[PET-OMat-S+D3(BJ) (machine-learned potential)] orthorhombic SiGeCl4 (space group Pmn2_1) (remark: without LO-TO splitting): highest phonon wavenumber at q = 0 (without LO–TO splitting) = 590 cm^-1
[PET-OMat-S (machine-learned potential)] trigonal CsMgSbBr6 (space group P312), 1.5 GPa (remark: without LO-TO splitting): highest phonon wavenumber at q = 0 (without LO–TO splitting) = 252 cm^-1
[optB86b-vdW+U] NiO2 (space group P63mc), +1.5% biaxial strain in the (0001) plane (remark: without LO-TO splitting): highest phonon wavenumber at q = 0 (without LO–TO splitting) = 650 cm^-1
[r2SCAN meta-GGA] rhombohedral MgLu2GeO6 (space group R3) (remark: without LO-TO splitting): highest phonon wavenumber at q = 0 (without LO–TO splitting) = 688 cm^-1
[r2SCAN meta-GGA] rhombohedral AlBAs2 (space group R3m), 20 GPa (remark: without LO-TO splitting): highest phonon wavenumber at q = 0 (without LO–TO splitting) = 754 cm^-1
[HSE06 hybrid DFT] trigonal Rh3CuGa2 (space group P-3m1) (remark: without LO-TO splitting): highest phonon wavenumber at q = 0 (without LO–TO splitting) = 249 cm^-1
[BEEF-vdW] CsRbK2Cd4As4 (space group C2/m) (remark: without LO-TO splitting): highest phonon wavenumber at q = 0 (without LO–TO splitting) = 179 cm^-1
[r²SCAN+rVV10] monoclinic Pb3O4 (space group P2_1/c), in the unit cell of Sn3O4 (remark: without LO-TO splitting): highest phonon wavenumber at q = 0 (without LO–TO splitting) = 649 cm^-1; vs measured: unstrained Pb3O4 (minium, P42/mbc): highest zone-centre phonon 548 cm⁻¹ (powder, 295 K, micro-Raman)
[optPBE-vdW] cubic Mg2NiAu (space group Fm-3m) (remark: without LO-TO splitting): highest phonon wavenumber at q = 0 (without LO–TO splitting) = 279 cm^-1
[r2SCAN meta-GGA] trigonal TaTi3Sb2P2 (space group P3m1) (remark: without LO-TO splitting): highest phonon wavenumber at q = 0 (without LO–TO splitting) = 415 cm^-1
[r²SCAN+D3(BJ)] Na2HfO3 (space group C2/c) (remark: without LO-TO splitting): highest phonon wavenumber at q = 0 (without LO–TO splitting) = 729 cm^-1
[PET-OMat-S (machine-learned potential)] tetragonal Ti8Fe2ZnCd (space group I4/mmm), +1.5% [001] uniaxial strain (remark: without LO-TO splitting): highest phonon wavenumber at q = 0 (without LO–TO splitting) = 330 cm^-1
[r2SCAN meta-GGA] orthorhombic CuAlSSe (space group I2_12_12_1) (remark: without LO-TO splitting): highest phonon wavenumber at q = 0 (without LO–TO splitting) = 418 cm^-1
[PET-MAD-S 1.6+D3(BJ) (machine-learned potential)] ScPb2TaO6 (space group Amm2) (remark: without LO-TO splitting): highest phonon wavenumber at q = 0 (without LO–TO splitting) = 747 cm^-1; vs measured: ScPb2TaO6 (Fm-3m): highest zone-centre phonon 823 cm⁻¹ (single crystal, Raman scattering)
[HISS] RhTeS2 (space group C2/m), +2.4% biaxial strain in the (001) plane, other dimensions held (remark: without LO-TO splitting): highest phonon wavenumber at q = 0 (without LO–TO splitting) = 368 cm^-1
[r2SCAN meta-GGA] cubic Mg2SiO4 (space group Fd-3m), (110)-plane biaxial strain: +3%, cell clamped out of plane (remark: without LO-TO splitting): highest phonon wavenumber at q = 0 (without LO–TO splitting) = 786 cm^-1; vs measured: unstrained Mg2SiO4 (spinel, Fd-3m): highest zone-centre phonon 837 cm⁻¹ (powder, micro-Raman)
[GGA-PBEsol] Mo2N (space group P-31m), on the lattice of V2N (remark: without LO-TO splitting): highest phonon wavenumber at q = 0 (without LO–TO splitting) = 832 cm^-1
[r²SCAN+rVV10] Sn2CuO2Cl2 (space group C2/m) (remark: without LO-TO splitting): highest phonon wavenumber at q = 0 (without LO–TO splitting) = 524 cm^-1
[r2SCAN meta-GGA] rhombohedral Ga4AlAs3Sb2 (space group R3m) (remark: without LO-TO splitting): highest phonon wavenumber at q = 0 (without LO–TO splitting) = 363 cm^-1
[PET-OMAD-S (machine-learned potential)] LuWO4 (space group P2/c), at 5 GPa (remark: without LO-TO splitting): highest phonon wavenumber at q = 0 (without LO–TO splitting) = 793 cm^-1
[GGA-PBEsol] hexagonal WRh3 (space group P6_3/mmc) (remark: without LO-TO splitting): highest phonon wavenumber at q = 0 (without LO–TO splitting) = 254 cm^-1
[r2SCAN meta-GGA] trigonal CsKZrF6 (space group P312) (remark: without LO-TO splitting): highest phonon wavenumber at q = 0 (without LO–TO splitting) = 566 cm^-1
[HSE06 hybrid DFT] rhombohedral BaPt3 (space group R-3m), -3% [11-20] uniaxial strain (remark: without LO-TO splitting): highest phonon wavenumber at q = 0 (without LO–TO splitting) = 188 cm^-1
[MACE-MPA-0+D3(BJ) (machine-learned potential)] monoclinic Na2AcLuSe4 (space group P2/m) (remark: without LO-TO splitting): highest phonon wavenumber at q = 0 (without LO–TO splitting) = 195 cm^-1